Re<sub>3</sub>MoO<sub>12</sub> [Pmmm, no. 47] by PBEsol => atomic volume 13.4 A^3/atom
VMo<sub>2</sub>S<sub>4</sub> [C2/m, no. 12], -1.2% strain applied along the [001] axis by PBEsol => atomic volume 15.3 A^3/atom; vs observed: unstrained VMo2S4 (C2/m): volume = 16.03 Å³/atom (diffraction)
Nb<sub>2</sub>CSTe [P3m1, no. 156] by r2SCAN+D3(BJ) => atomic volume 17.5 A^3/atom
ordered Sc₂Se₀.₅S₀.₅Te₂ [Pm] by PET-OMAD-S+D3(BJ) (machine-learned potential) => atomic volume 25.1 A^3/atom
RhBiSe [P2<sub>1</sub>3, no. 198], P = 3 GPa by r2SCAN => atomic volume 20.7 A^3/atom
Mn2Co3Si [P63/mmc] by MACE-MPA-0 (machine-learned potential) => atomic volume 11.7 A^3/atom
ScZrBi [I4/mmm, no. 139], (110) in-plane biaxial strain of -3% by vdW-DF2 => atomic volume 25.3 A^3/atom
Hf<sub>3</sub>Br<sub>2</sub>Cl<sub>4</sub> [P3m1, no. 156] by HSE06+D3 => atomic volume 22.4 A^3/atom
K<sub>3</sub>TaSeTe<sub>3</sub> [R3m, no. 160] by r2SCAN => atomic volume 38.1 A^3/atom
defect chalcopyrite MnGa<sub>2</sub>Se<sub>4</sub>, -0.5% strain applied along the [001] axis by r2SCAN => atomic volume 25.2 A^3/atom; vs observed: unstrained MnGa2Se4 (I-4): volume = 24.76 Å³/atom (diffraction)
Co<sub>2</sub>SiGe [Cm, no. 8], +0.8% strain applied along the [001] axis by MACE-MPA-0 (machine-learned potential) => atomic volume 12.6 A^3/atom
Cd3BeTe4 [R3m] by PBEsol => atomic volume 31.2 A^3/atom
Li2SrGeSe4 [I-42m], at 2 GPa by SCAN => atomic volume 23.0 A^3/atom
ZrPt<sub>6</sub>Cu [P4/mmm, no. 123], P = 4 GPa by PET-MAD-S 1.6 (machine-learned potential) => atomic volume 15.1 A^3/atom
Mg<sub>4</sub>FeSTe<sub>4</sub> [I-4, no. 82] by PBEsol => atomic volume 29.7 A^3/atom
Cd<sub>4</sub>MnS<sub>4</sub>Se [I-4, no. 82], AFM, alternating (110) planes by PBEsol => atomic volume 24.3 A^3/atom
In<sub>5</sub>NAs<sub>2</sub>Sb<sub>2</sub> [R3m, no. 160] by MACE-MPA-0 (machine-learned potential) => atomic volume 29.2 A^3/atom
cubic CsPbBr<sub>3</sub> [Pm-3m, no. 221] by PET-OMAD-S (machine-learned potential) => atomic volume 40.5 A^3/atom; vs observed: volume = 40.45 Å³/atom (diffraction)
TiMoRuCo<sub>3</sub> [R3m, no. 160] by r2SCAN => atomic volume 12.6 A^3/atom
LiGaC<sub>4</sub>N<sub>4</sub> [P-43m, no. 215] by PBEsol => atomic volume 20.8 A^3/atom
CdGePSb [Pc], P1 order with 50% unlike pairs by MACE-MPA-0+D3(BJ) (machine-learned potential) => atomic volume 26.1 A^3/atom
AuSi4Sb2 [C2/m], +1% biaxial strain in the (001) plane by LDA => atomic volume 21.0 A^3/atom
Sr<sub>2</sub>CaIrS<sub>6</sub> [P2<sub>1</sub>/c, no. 14] by PBEsol => atomic volume 21.8 A^3/atom
C₁₂H₁₂Cl₄AuN₂ [P1̄], pressurized to 1 GPa by rVV10 => atomic volume 11.1 A^3/atom
Tl<sub>3</sub>SeO<sub>4</sub>F [I4/mcm, no. 140], +2.4% strain applied along the [001] axis by PBEsol => atomic volume 18.4 A^3/atom
TiAg<sub>2</sub>Al [Fm-3m, no. 225] by EAM (force field) => atomic volume 17.9 A^3/atom
LaIr<sub>2</sub>Ga<sub>2</sub> [P4/nmm, no. 129] by PBEsol => atomic volume 18.5 A^3/atom
Lu<sub>2</sub>O<sub>3</sub> [Cmcm, no. 63] by r2SCAN => atomic volume 12.6 A^3/atom; vs observed: Lu2O3 (I213): volume = 14.02 Å³/atom (diffraction)
CrV<sub>2</sub>WN<sub>4</sub> [P-6m2, no. 187], -3% strain applied along the [0001] axis by PET-OMat-S (machine-learned potential) => atomic volume 8.8 A^3/atom
HfNb<sub>3</sub>In<sub>2</sub> [P1, no. 1] by r2SCAN => atomic volume 19.7 A^3/atom
Rh<sub>6</sub>PtCu [C2/m, no. 12] by HSE06 => atomic volume 13.5 A^3/atom
HfTi<sub>2</sub>Cr<sub>2</sub>N<sub>5</sub> [R3m, no. 160], (0001) in-plane biaxial strain of +1.6% by r2SCAN => atomic volume 10.0 A^3/atom